monoclinic Pt4GeSi3 (space group Pm), +0.8% uniaxial strain along [010] by PBE → volume 15.8 Å³ per atom
trigonal ZrPCl (space group P3m1), -0.8% biaxial strain in the (0001) plane by LDA (VWN) → calculated band gap 1.61 eV
tetragonal Ni3Co3Fe2 (space group P4mm) by MACE-MPA-0 (machine-learned potential) → elastic constant C44 119.0 GPa
monoclinic Mn3Tm3C (space group P2_1/c) by PBE → lattice constant a 6.799 Å, lattice constant b 11.41 Å, lattice constant c 7.594 Å, β of the conventional cell 114.4 °
tetragonal Ti2PbCaO6 (space group P4mm), +1.5% uniaxial strain along [110] by PBE → lattice constant a 5.414 Å, lattice constant c 4.573 Å, density 5.439 g/cm³, mean distance to the nearest neighbour 1.978 Å, shortest distance from Pb to its first shell of neighbours 2.487 Å, longest distance from Pb to its first shell of neighbours 2.808 Å
orthorhombic AlGaNSb (space group Pmm2) by PET-OMat-S (machine-learned potential) → bulk modulus 67 GPa
ScGaP2 (space group P3m1), at 6 GPa by GW (G₀W₀@PBE) → calculated smallest direct gap 2.056 eV
tetragonal FeCaO2 (space group P4/mmm) by PBE → density of states within about 0.2 eV of the Fermi level 0.431 states/eV per atom, mean Fermi velocity 3.721 10⁵ m/s, spin polarisation near the Fermi level -61.06 %, largest spin moment on one atom 2.768 μB
trigonal Mg2Pb2Li2O5 (space group P-3m1) by MACE-MPA-0 (machine-learned potential) → volume 12.3 Å³ per atom
orthorhombic In2TeO (space group Ima2) by PBE → volume 30.9 Å³ per atom
WMoO6 (space group P4/mmm), at 5 GPa by SevenNet-0 (machine-learned potential) → volume 14.0 Å³ per atom
rhombohedral TiZrN2 (space group R-3m), -1.2% biaxial strain in the (0001) plane by SevenNet-0 (machine-learned potential) → volume 10.9 Å³ per atom
tetragonal InScN2 (space group P4/mmm), -0.75% uniaxial strain along [001] by PBEsol → energy relative to the unstrained cell 0.556 meV/atom, uniaxial stress, positive in tension -1.867 GPa
hexagonal Mo3VS8 (space group P-6m2) by PBE+D3(BJ) (remark: doubtful) → density 4.841 g/cm³, mean distance to the nearest neighbour 2.384 Å, lattice constant a 3.146 Å, lattice constant c 23.83 Å, mean distance from the V site to its 6 nearest neighbours 2.342 Å
Sn3SSeTe (space group I4mm) by PBEsol → lattice constant a 4.252 Å, lattice constant c 18.14 Å, density 6.021 g/cm³, mean distance to the nearest neighbour 2.840 Å, shortest distance from Se to its first shell of neighbours 2.818 Å, longest distance from Se to its first shell of neighbours 3.366 Å
trigonal Pt2SSe3 (space group P3m1) by PBE+D3(BJ) → lattice constant a 3.724 Å, lattice constant c 9.542 Å, density 9.549 g/cm³, mean distance to the nearest neighbour 2.489 Å, shortest distance from Pt to its first shell of neighbours 2.444 Å, longest distance from Pt to its first shell of neighbours 2.515 Å
monoclinic GaIn2HgMg2 (space group Pm) by MACE-MPA-0 (machine-learned potential) (remark: without LO-TO splitting) → highest zone-center phonon frequency 198 cm⁻¹
monoclinic NbAsP (space group Cm) by revTPSS (remark: doubtful: the average over energy may be far from the value at the Fermi level itself, and can even change the other way) → density of states within about 0.4 eV of the Fermi level 0.146 states/eV per atom
paraelectric lithium niobate (space group R-3c), +1.5% biaxial strain in the (0001) plane by HSE06@PBE → calculated band gap 4.54 eV [expt.: unstrained LiNbO3 (R3c): band gap = 4.09 eV (UV absorption edge)]
orthorhombic NiPdGe2 (space group Pmc2_1), -1.5% uniaxial strain along [010] by PW91 → density of states within about 0.2 eV of the Fermi level 0.250 states/eV per atom
Sc3InGa2N6 (space group C2/m), C2/m order with 40% unlike pairs by PBEsol → energy relative to the C2 order -11.74 meV/atom
tetragonal Ti2ZrBa3O9 (space group P4mm), +0.75% biaxial strain in the (001) plane by PBEsol → calculated smallest direct gap 1.918 eV
RbNaH2O2 (space group Pm) by SevenNet-0 (machine-learned potential) (remark: without LO-TO splitting) → highest zone-center phonon frequency 3774 cm⁻¹
tetragonal SnPbK2I6 (space group P4/mmm) by PET-MAD-S 1.6 (machine-learned potential) → lowest optical phonon at the zone centre (negative if imaginary) -51.81 cm⁻¹